Computed values

| Compound | Space group | Case | experiment | Method | Remark | Result |
|---|---|---|---|---|---|---|
| PbZrO3 | Pnma, #62 | [010] axis strained uniaxially by +2% | - | PBE | - | calculated smallest valence-to-conduction band gap at the same k-point 2.774 eV |
| BaCaNb2O6 | P4/mmm, #123 | at 10 GPa | - | PBEsol | - | D(E) averaged from about 0.2 eV below to about 0.2 eV above EF 0.231 states/eV per atom |
| ZrNbCrN3 | Imm2, #44 | - | - | SevenNet-0 (machine-learned potential) | without LO-TO splitting | maximum zone-center phonon frequency (no LO-TO splitting) 480 cm⁻¹ |
| Li2PdGa | F-43m, #216 | - | - | MS2 | - | atomic volume 14 Å3/atom |
| Ru3NiGeSi3 | Pm, #6 | - | - | PET-OMat-S (machine-learned potential) | - | heat of formation -0.5 eV per atom |
| SnSiO4 | Cc, #9 | +2.4% strain along [010], no Poisson relaxation | - | PBEsol | - | average electron effective mass 0.55 m₀ |
| In2BP2As | Imm2 | - | - | LDA | - | ρ_calc 5.140 g/cm^3; average nearest-neighbour interatomic distance 2.174 Å; cell length a 3.809 Å; lattice parameter b 11.45 Å; lattice parameter c 5.592 Å; average of the 4 shortest interatomic distances from the B site 2.079 Å |
| Ba2ZrSnO6 | C2/m, #12 | lattice fixed to that of Pb2ZrSnO6 | unstrained BaZr0.5Sn0.5O3 (alloy, Pm-3m): band gap = 4.2 eV (UV-vis diffuse reflectance at room temperature) | HSE06@PBE | - | calculated smallest valence-to-conduction band gap at the same k-point 5.617 eV |
| GeSe | - | atomically thin sheet, +3% uniaxial strain along the shortest lattice vector | - | revTPSS | doubtful: the k-points may have missed a band edge, or a crossing of bands | electron affinity (EA) 3.5 eV |
| BaSrHfSnO6 | F-43m, #216 | - | - | TPSS | - | average electron effective mass 0.34 m₀ |
| Na2SiO3 | Cmc21 | - | volume = 12.58 Å³/atom (diffraction) | PET-MAD-S 1.6 (machine-learned potential) | - | atomic volume 13 Å3/atom |
| spinel MnO2 | - | - | MnO2 (P42/mnm): volume = 9.24 Å³/atom (diffraction) | PET-OMat-S (machine-learned potential) | - | atomic volume 12 Å3/atom |
| Ga2Al3P3As2 | Cm, #8 | -4.5% equibiaxial strain in (100) | - | PBE0@PBE | - | calculated smallest valence-to-conduction band gap at the same k-point 2.749 eV |
| Cu2GeSe3 | Cm | - | Cu2GeSe3 (Imm2): band gap = 0.78 eV | SCAN | - | calculated band-gap energy 0.0 eV |
| BN | P63/mmc, #194 | - | volume = 9.04 Å³/atom (diffraction) | vdW-DF-cx | - | atomic volume 9 Å3/atom |
| brookite (TiO2) | - | - | volume = 10.72 Å³/atom (diffraction) | PBEsol | - | atomic volume 11 Å3/atom |